Simulation summary

RuFe3C4 (R3)
functional: PET-OMat-S (machine-learned potential)
remark: without LO-TO splitting
highest zone-center phonon: 763 cm⁻¹

Mn2IrCoGe2 (P-6m2), (0001) biaxial strain, ε = -1%
functional: GGA-PBEsol
lattice constant a: 4.107 Å
lattice constant c: 5.203 Å
density: 11.06 g/cm³
mean distance to the nearest neighbour: 2.411 Å
shortest distance from Mn to its first shell of neighbours: 2.490 Å
longest distance from Mn to its first shell of neighbours: 2.732 Å

Mg3PAs (Cmme)
functional: GGA-PBEsol
hole mass (harmonic mean over directions): 0.466 m_e

Ge6Si5C (P3m1), (11-20) biaxial strain, ε = -2.4%
functional: GFN1-xTB (tight binding)
density of states within about 0.4 eV of the Fermi level: 0.155 states/eV per atom

AgCuNiSn (F-43m)
functional: LDA (VWN)
density of states within about 0.2 eV of the Fermi level: 0.390 states/eV per atom
mean Fermi velocity: 8.434 10⁵ m/s

Ti3CoSi4 (Pm)
functional: MACE-MPA-0 (machine-learned potential)
lowest optical phonon at the zone centre (negative if imaginary): 109.0 cm⁻¹

TaW2MoN4 (P3m1)
functional: PET-OMAD-S (machine-learned potential)
formation energy: -0.39 eV per atom

Ba3SrNb2O9 (P-3m1), +1.5% biaxial strain in the (0001) plane
functional: GGA-PBE
strain normal to the (0001) plane: -1.700 %

InGaN2 (P-4m2), +2% uniaxial strain along [100], other dimensions held
functional: GGA-PBE
energy relative to the unstrained cell: 4.261 meV/atom
uniaxial stress, positive in tension: 4.933 GPa

AgAlO2 (Pna21)
functional: GGA-PBEsol
calculated smallest direct gap: 0.959 eV

LaRh3 (R-3m), under uniaxial strain of +2% in the [11-20] direction
functional: PET-OMat-S (machine-learned potential)
volume: 18.5 Å³ per atom
expt.: unstrained LaRh3 (R-3m): volume = 18.06 Å³/atom (diffraction)

anatase-type SnO2 (I41/amd), -1.2% biaxial strain in the (001) plane
functional: PBE+D3
electron effective mass: 0.21 electron masses
expt.: unstrained SnO2 (P42/mnm): electron mass = 0.3 m_e (density-of-states)

AuLi5Cl6 (R3), under uniaxial strain of +2.4% in the [0001] direction
functional: PBE0@PBE
calculated band gap: 4.84 eV

cubic GeTe (Fm-3m)
functional: r²SCAN+rVV10
remark: doubtful: it includes the strain energy of another functional's geometry
formation energy: -0.02 eV per atom
expt.: GeTe (R3m): formation enthalpy = -49.5 kJ/mol (powder, 298 K)

SnCdTe2 (P-6m2), under 4 GPa pressure
functional: revPBE
density of states within about 0.2 eV of the Fermi level: 0.448 states/eV per atom

LiPdAl2 (Fm-3m)
functional: MACE-MPA-0 (machine-learned potential)
formation energy: -0.63 eV per atom